Simulation summary

hexagonal gadolinium(III) oxide (P-3m1)
functional: DFT-HSE06
calculated min. direct gap: 5.85 eV
experiment: Gd2O3 (C2/m): optical gap = 5.1 eV (roughly, at an unstated temperature, by electron energy-loss spectroscopy, on a thinned polycrystal)

BaPdBi (Pnma)
functional: DFT-r2SCAN
mass per unit volume: 8.68 g cm⁻³
formation energy ΔEcp relative to the most competing phases: 49 meV per atom
cohesive energy per atom: 3.61 eV/atom
density of states at the Fermi level: 0.80 per eV per atom